{"formula": "Pr3Ga3Ge2O10S3", "sg": "P-62c", "xc": "SCAN", "formation energy from the elements [eV atom⁻¹]": -2.3}
{"formula": "α-quartz-type GaAsO₄", "sg": "P3₁21, trigonal", "measured": "formation enthalpy = -240.6 kcal/mol (298 K)", "xc": "LDA", "formation energy from the elements [eV atom⁻¹]": -1.7}
{"formula": "γ′-Ni₃Al", "sg": "Pm-3m, cubic", "measured": "formation enthalpy = -37.6 kcal/mol (Cu3Au type)", "xc": "MACE-MPA-0 (a learned potential that was trained on PBE), at its own relaxed structure and not DFT's", "formation energy from the elements [eV atom⁻¹]": -0.4}
{"formula": "alpha-GaTe", "measured": "formation enthalpy = -78 kJ/mol (298 K, calorimetry)", "xc": "MACE-MPA-0 (a learned potential that was trained on PBE), at its own relaxed structure and not DFT's", "formation energy from the elements [eV atom⁻¹]": -0.4}
{"formula": "hexagonal Ce₂O₃", "measured": "formation enthalpy = -1800 kJ/mol, or -3.731 eV/atom (powder, 298.15 K, combustion calorimetry)", "xc": "vdW-DF-cx", "formation energy from the elements [eV atom⁻¹]": -3.4}
{"formula": "Cs2SO4", "sg": "Pnma", "measured": "formation enthalpy = -339.38 kcal/mol (298 K)", "xc": "PBE", "formation energy from the elements [eV atom⁻¹]": -1.9}
{"formula": "trigonal Na₂SO₃", "sg": "P-3, trigonal", "measured": "formation enthalpy = -260.6 kcal/mol (hexagonal)", "xc": "HSE06", "formation energy from the elements [eV atom⁻¹]": -1.7}
{"formula": "monoclinic SmNbO₄", "xc": "PBE+D3", "formation energy from the elements [eV atom⁻¹]": -3.2}
{"formula": "Mn2ZnAs2", "sg": "P-3m1", "xc": "vdW-DF3-opt2", "formation energy from the elements [eV atom⁻¹]": 0.1}
{"formula": "tetragonal Be₄B", "sg": "P4/nmm, tetragonal", "measured": "formation enthalpy = -18.8 kcal/mol, or -0.163 eV/atom (298 K)", "xc": "r2SCAN+D3", "formation energy from the elements [eV atom⁻¹]": 0.0}
{"formula": "monoclinic As₂Te₃", "measured": "formation enthalpy = -38 kJ/mol", "xc": "rVV10", "formation energy from the elements [eV atom⁻¹]": 0.0}
{"formula": "C15 YbAl₂", "xc": "r2SCAN", "formation energy from the elements [eV atom⁻¹]": -0.5}
{"formula": "chalcopyrite MnGeAs₂", "xc": "r2SCAN+D4", "formation energy from the elements [eV atom⁻¹]": -0.2}
{"formula": "hexagonal Lu₅In₃", "sg": "P6₃/mcm, hexagonal", "xc": "r2SCAN", "formation energy from the elements [eV atom⁻¹]": -0.5}
{"formula": "Sn2P2Se6", "sg": "P21/c", "xc": "BEEF-vdW", "formation energy from the elements [eV atom⁻¹]": -0.3}
{"formula": "hexagonal TaMn₂", "sg": "P6₃/mmc, hexagonal", "measured": "formation enthalpy = -43 kJ/mol (give or take 0.026, by direct synthesis calorimetry)", "xc": "optB86b-vdW", "formation energy from the elements [eV atom⁻¹]": -0.3}
{"formula": "cubic PrRu₄P₁₂", "sg": "Im-3, cubic", "xc": "revTPSS", "formation energy from the elements [eV atom⁻¹]": -0.7}
{"formula": "B33 HfPt", "sg": "Cmcm", "measured": "formation enthalpy = -226 kJ/mol (experimental value quoted from Gachon et al.)", "xc": "optB88-vdW", "formation energy from the elements [eV atom⁻¹]": -1.2}
{"formula": "NaCl", "measured": "formation enthalpy = -413 kJ/mol (NaCl type, 298 K)", "xc": "r2SCAN", "formation energy from the elements [eV atom⁻¹]": -2.1}
{"formula": "merenskyite (PdTe₂)", "measured": "formation enthalpy = -75.75 kJ/mol (298.15 K, solution calorimetry)", "xc": "rVV10", "formation energy from the elements [eV atom⁻¹]": -0.3}
{"formula": "MgZn2-type ScFe₂", "xc": "r2SCANh", "formation energy from the elements [eV atom⁻¹]": -0.1}
{"formula": "Ba₄Cu₃Ge₂₀ clathrate", "xc": "r2SCAN+rVV10", "formation energy from the elements [eV atom⁻¹]": -0.3}
{"formula": "beryllonite (NaBePO₄)", "xc": "PBEsol", "formation energy from the elements [eV atom⁻¹]": -2.5}
{"formula": "marcasite FeTe₂", "sg": "Pnnm, orthorhombic", "measured": "formation enthalpy = -17.3 kcal/mol (ε, 298 K)", "xc": "LDA", "formation energy from the elements [eV atom⁻¹]": -0.3}
{"formula": "γ-CuI", "measured": "formation enthalpy = -67.8 kJ/mol (298.15 K)", "xc": "LDA", "formation energy from the elements [eV atom⁻¹]": -0.1}
{"formula": "alpha-KYbW₂O₈", "xc": "vdW-DF-cx", "formation energy from the elements [eV atom⁻¹]": -2.5}
{"formula": "AuCu3-type LuPt₃", "xc": "BEEF-vdW, with its ensemble's spread", "formation energy from the elements [eV atom⁻¹]": -1.0}
{"formula": "CePO4", "sg": "P21/c", "measured": "formation enthalpy = -1964 kJ/mol (powder, 298 K, oxide melt solution calorimetry)", "xc": "revTPSS", "formation energy from the elements [eV atom⁻¹]": -3.0}
{"formula": "rutile MgF₂", "sg": "P4₂/mnm, tetragonal", "case": "geometry optimized with r2SCAN", "measured": "formation enthalpy = -263.5 kcal/mol (single crystal, 298 K)", "xc": "RPA", "formation energy from the elements [eV atom⁻¹]": -3.8}
{"formula": "hexagonal PtPb", "sg": "P6₃/mmc, hexagonal", "measured": "formation enthalpy = -69 kJ/mol (give or take 0.034, by direct synthesis calorimetry)", "xc": "vdW-DF3-opt2", "formation energy from the elements [eV atom⁻¹]": -0.2}
{"formula": "cubic Pd₂MnSn", "sg": "Fm-3m, cubic", "xc": "vdW-DF-cx", "formation energy from the elements [eV atom⁻¹]": -0.4}
{"formula": "Zn2Te3O8", "sg": "C2/c", "measured": "formation enthalpy = -1.373 eV/atom (powder, 298.15 K, acid-solution calorimetry in 5 N HCl)", "xc": "revPBE+D3", "formation energy from the elements [eV atom⁻¹]": -1.1}